{"compound": "Ba2V2O7", "space_group": "P-1", "method": "r²SCAN+U", "volume [Å³ per atom]": 16}
{"compound": "Ac2IrBr", "space_group": "R-3m", "method": "r²SCAN", "volume [Å³ per atom]": 34}
{"compound": "RaF2", "space_group": "Fm-3m", "method": "r²SCAN", "volume [Å³ per atom]": 22, "experiment": "volume 21.52 Å³/atom (diffraction)"}
{"compound": "theta-alumina", "method": "r²SCAN", "volume [Å³ per atom]": 9, "experiment": "volume 9.37 Å³/atom (diffraction)"}
{"compound": "orthorhombic Cu1 Na1 Se2", "space_group": "Pnnm, No. 58", "method": "r²SCAN", "volume [Å³ per atom]": 23}
{"compound": "trigonal In2 N2 Nb1 Ti3", "space_group": "P3m1, No. 156", "method": "GGA-PBEsol", "volume [Å³ per atom]": 14}
{"compound": "corundum-type indium oxide", "space_group": "R-3c, No. 167", "method": "HSE", "volume [Å³ per atom]": 13, "experiment": "volume 12.61 Å³/atom (diffraction)"}
{"compound": "tetragonal Ag1 Ba2 F2 In1 P2", "space_group": "P-4m2, No. 115", "method": "HSE", "volume [Å³ per atom]": 22}
{"compound": "YSb3Te6", "space_group": "P21/m", "method": "r²SCAN+rVV10", "volume [Å³ per atom]": 33}
{"compound": "orthorhombic B1 Co2 Gd1 Ni2", "space_group": "Cmm2, No. 35", "method": "r²SCAN", "volume [Å³ per atom]": 12}
{"compound": "tetragonal Cd1 In2 Sc1", "space_group": "P4/mmm, No. 123", "method": "r²SCAN+rVV10", "volume [Å³ per atom]": 22}
{"compound": "CaCu3Ge4O12", "space_group": "Im-3", "method": "r²SCAN+U", "volume [Å³ per atom]": 9}
{"compound": "monoclinic Ag2 Mn1 O8 Sr1 V2", "space_group": "C2/c, No. 15", "method": "HSE", "volume [Å³ per atom]": 14, "experiment": "volume 13.45 Å³/atom (diffraction)"}
{"compound": "chalcopyrite ZnSiSb2", "method": "HSE06+D3", "volume [Å³ per atom]": 26}
{"compound": "delafossite YCuO2", "space_group": "R-3m", "method": "r²SCAN", "volume [Å³ per atom]": 15}
{"compound": "orthorhombic Ni1 Sb1 Zr1", "space_group": "Pnma, No. 62", "method": "DFT-LDA", "volume [Å³ per atom]": 17}